Simulation summary

AgCu2Sn in P3m1
functional: MACE-MPA-0 (machine-learned potential)
formation energy: 0.22 eV/atom

CrWN2 in P-3m1, trigonal
functional: DFT-PBEsol
remark: doubtful
V/N: 9.0 Å³ per atom

tetragonal BaTiO3 in P4mm, -1.2% biaxial strain in the (001) plane
functional: DFT-PBE
lattice strain perpendicular to the (001) planes: 2.568 %

ordered Ta0.25Nb0.75Sb in Pmm2, orthorhombic, under 1.5 GPa
functional: DFT-PBE
a-axis length: 3.717 angstrom
unit-cell parameter b: 3.742 angstrom
cell parameter along the c axis: 12.18 angstrom
D_calc: 9.280 g/cm3
avg. NN distance rNN: 2.795 angstrom
average distance from the Sb site to its 6 nearest neighbors: 2.803 angstrom

Zn4SnGeSi2N8 in P1, triclinic
functional: PET-OMat-S (machine-learned potential)
lowest optical phonon frequency at Γ (imaginary shown as negative): 116.5 cm-1

Ag2Mn3VO8 in P31c, trigonal
functional: PBE+U
net magnetic moment μ: 0.86 μ_B/atom

Li2Cr3NbO8 in R-3m, rhombohedral
functional: revPBE
remark: not the ground state
average electron effective mass: 0.96 m_0

Mo2Ta2Se3Te5, isolated sheet
functional: DFT-PBE
near-Fermi-level density of states (DOS, window half-width ≈ 0.2 eV): 0.421 states/eV per atom

Mg2TiSiO6 in R3, rhombohedral, -1% axial strain in the [1-100] direction
functional: DFT-PBE
mh* (harmonic average over directions): 1.592 m_0
E_strained − E_unstrained: 0.932 meV/atom
tension-positive uniaxial stress: -2.847 GPa

Sr2HfZrO6 in P4/mmm
functional: DFT-PBE
remark: doubtful
mh* (harmonic average over directions): 1.259 m_0

InGaAl2O6 in R3
functional: DFT-r2SCAN
calculated electronic band gap: 3.63 eV

InAlAsSb in Pm, monoclinic
functional: DFT-r2SCAN
V/N: 28.7 Å³ per atom

IrRuCl6, isolated sheet, ε = +2% along the shortest lattice translation, zero transverse strain
functional: DFT-HSE06
net magnetic moment μ: 0.12 μ_B/atom

ordered Mg0.2Zn0.8S in R3m, rhombohedral
functional: PW91
V/N: 21.1 Å³ per atom

Ti2AgCu in P4mm, tetragonal
functional: WC
near-Fermi-level density of states (DOS, window half-width ≈ 0.2 eV): 0.577 states/eV per atom
average band velocity magnitude at EF: 3.872 10⁵ m/s

NbO2 in C2/m, +2.25% biaxial strain in the (001) plane, other dimensions held
functional: DFT-PBE
remark: doubtful: the average over energy may be far from the value at the Fermi level itself, and can even change the other way
near-Fermi-level density of states (DOS, window half-width ≈ 0.4 eV): 0.318 states/eV per atom

ordered Si0.5Ge0.5 in Cm, monoclinic, biaxially strained by +3.6% in the (001) plane
functional: DFT (LDA)
remark: doubtful: the gap is so narrow that the bands may be crossed or inverted
calculated direct gap Eg,dir: 0.275 eV

CaSrNF in R3m, rhombohedral, +1% (0001) biaxial strain, out-of-plane dimension fixed
functional: DFT-PBEsol
avg. NN distance rNN: 2.514 angstrom
minimum distance from F to its nearest neighbors: 2.665 angstrom
distance from fluorine to the furthest atom in its first coordination sphere: 2.706 angstrom

boron arsenide in P6_3/mmc, hexagonal
functional: rev-vdW-DF2
V/N: 18.2 Å³ per atom
measured: BAs (F-43m): volume = 13.63 Å³/atom (diffraction)

Cd2MgS3 in I-4m2, tetragonal, at the lattice parameters of Cd2MgSe3
functional: DFT-PBEsol
calculated electronic band gap: 1.28 eV

AgAsNF in R3m, rhombohedral
functional: PBE+D3(BJ)
lowest optical phonon frequency at Γ (imaginary shown as negative): 12.43 cm-1
orientationally averaged electronic relative permittivity εr,∞: 9.785
static refractive index n(0) averaged over directions: 3.128

TiSi in Cmmm
functional: LDA (VWN)
near-Fermi-level density of states (DOS, window half-width ≈ 0.2 eV): 0.602 states/eV per atom

Au2PdIn in P4/mmm, -2% biaxial strain in the (001) plane
functional: PET-MAD-S 1.6 (machine-learned potential)
lowest optical phonon frequency at Γ (imaginary shown as negative): 59.86 cm-1

Ni2InGe in Fm-3m
functional: DFT-PBEsol
V/N: 13.8 Å³ per atom

InAlO3 in R3c, on the lattice of BiAlO3
functional: DFT-r2SCAN
avg. NN distance rNN: 1.988 angstrom
average distance from the In site to its 6 nearest neighbors: 2.241 angstrom

InAlSe3 in Cm
functional: SCAN
V/N: 24.4 Å³ per atom

Zr2NbCN2 in Cm, monoclinic, Cm chemical order, 67% hetero-pairs
functional: MACE-MPA-0 (machine-learned potential)
shear modulus (VRH average): 90.05 GPa
Hill Young's modulus EH: 239.4 GPa
highest Gamma-point phonon wavenumber of the calculated cell: 602.3 cm-1
total energy with respect to the Pm-ordered phase: 6.706 meV/atom

NbWN2Cl2 in Cm, monoclinic, biaxially strained by -1.2% in the (100) plane
functional: PBE+D3(BJ)
V/N: 14.7 Å³ per atom

Sr2ZrRuO6 in I4/m, tetragonal, -2.4% (100) biaxial strain, out-of-plane dimension fixed
functional: DFT-PBE
remark: doubtful
E_strained − E_unstrained: 20.14 meV/atom

SnPtSe2S2, isolated sheet, +3% equibiaxial in-plane strain
functional: MACE-MPA-0+D3(BJ) (machine-learned potential)
lowest optical phonon frequency at Γ (imaginary shown as negative): 82.14 cm-1

ordered Hg0.2Zn0.8Te in I-4, tetragonal
functional: DFT-PBE
mh* (harmonic average over directions): 0.151 m_0

diindium pentatelluride in I4/m, tetragonal
functional: DFT-PBE
calculated direct gap Eg,dir: 1.079 eV